Compound	Space group	System	experiment	Theory	Remark	Result
IrPt3	Pm-3m	(311) surface, 11.7 Å film	-	r2SCAN+D3(BJ)	-	surface energy 2.72 J/m2
ScGe2Sb3Te8	Cm	sheet, 2 layers	-	r2SCAN meta-GGA	doubtful	work function 4.52 eV
NdPt	Cmcm	-	NdPt (Pnma): formation enthalpy -208.8 kJ/mol (direct synthesis calorimetry at 1477 K)	MACE-MPA-0 (machine-learned potential)	-	formation energy -1.15 eV/atom
Ca₂HfIr₃	P6₃/mmc	-	-	r2SCAN meta-GGA	-	lattice constant a 5.709 Å; lattice constant c 8.159 Å; density 12.05 g/cm³; mean distance to the nearest neighbour 2.769 Å; shortest distance between two atoms 2.682 Å
InGa₃TeSe₃	P3m1	Sb dopant on a Se site (site 2 of 3), 1 in 12	-	DFT-LDA	doubtful: it includes the strain energy of another functional's geometry	substitution energy 1.41 eV
CsAgTeS3	P21/c	Pb substituting for Ag, 1 in 4	-	HSE06 hybrid DFT	doubtful: it includes the strain energy of another functional's geometry	substitution energy 1.12 eV
B8 AlP	-	(112̄0) face, 7.2 Å film	bulk AlP (F-43m): band gap 2.45 eV (300 K)	HSE06 hybrid DFT	-	theoretical band gap 0.31 eV
Ta2Ru	I4/mmm	(001) surface, 4.8 Å film	-	HISS+SOC	doubtful	work function 3.78 eV
Ni₇PdCu₄Sn₄	Pmmm	-	-	GGA-PBEsol	-	bulk modulus 170 GPa
Ta₂Pd₉Au	P4/mmm	neutral antisite Pd on the Ta sublattice, 24-atom cell, from the pure elements	-	HSE06 hybrid DFT	doubtful: it includes the strain energy of another functional's geometry	formation energy 2.28 eV
ZrAu₂Ga	Fm3̄m	-	-	r2SCAN+SOC	doubtful	density of states within about 0.2 eV of the Fermi level 0.347 states/eV per atom; mean Fermi velocity 7.339 10⁵ m/s
Zn₃Si₂GeC₃S₃	P31m	-	-	PET-OMat-S (machine-learned potential)	-	shear modulus (Hill average) 73.23 GPa; Young's modulus (Hill average) 181.8 GPa; highest zone-centre vibration of the computed cell 690.2 cm⁻¹; energy of mixing from ZnGeCS and ZnSiCS in the P3m1 structure -2.975 meV/atom; Poisson's ratio (Hill average) 0.241; longitudinal speed of sound in a polycrystal 7.057 km/s
RbCl₂F	P4/mmm	-	-	r2SCAN+rVV10	-	formation energy -1.60 eV/atom
Hg₃SSe₂	Cc	(010) face, 12.8 Å film	-	DFT-LDA	-	electron affinity 5.14 eV
NbIr	Pmma	-	-	TM	doubtful: it includes the strain energy of another functional's geometry	formation energy -0.53 eV/atom
Pb3SSe2	P-1	neutral Pb interstitial, 24-atom cell	-	TPSSh	-	theoretical widest gap near the Fermi level 0.343 eV; theoretical gap between filled and empty levels 0.343 eV
WTi2O6	P-31m	-	-	PET-OMat-S (machine-learned potential)	-	shear modulus (Hill average) 77.35 GPa; Young's modulus (Hill average) 207.1 GPa; elastic constant C11 353.3 GPa; elastic constant C12 185.9 GPa; elastic constant C13 154.3 GPa; elastic constant C33 261.8 GPa
Zn₂SnSe₄	I4̄2m	-	-	vdW-DF3-opt1	-	theoretical widest gap near the Fermi level 1.000 eV; theoretical gap between filled and empty levels 1.000 eV
ZrPdIn₅	P4/mmm	neutral In self-interstitial, 28-atom cell, from the pure elements	-	PET-OMAD-S (machine-learned potential)	-	formation energy 1.77 eV
SnGe₇	Pm	neutral vacancy on the Sn sublattice (site 1 of 2), 32-atom cell, Ge-rich	-	r2SCAN meta-GGA	-	formation energy 2.71 eV
InAl₃P₃As	Pmm2	-	-	PBEsol+D3(BJ)	-	theoretical widest gap near the Fermi level 1.273 eV; theoretical gap between filled and empty levels 1.273 eV
Sc₂AsSb	P4/mmm	-	-	PET-OMat-S (machine-learned potential)	-	lowest optical phonon at the zone centre (negative if imaginary) 81.18 cm⁻¹
Cd₅Hg₂Se₇	P1	neutral vacancy on the Hg sublattice (site 1 of 2), 28-atom cell	-	MS-B86bl	-	theoretical widest gap near the Fermi level 0.709 eV; theoretical gap between filled and empty levels 0.000 eV
MgVI₄	P2/m	two-dimensional crystal, 2 layers	-	DFT-LDA	-	magnetic moment 0.50 μB/atom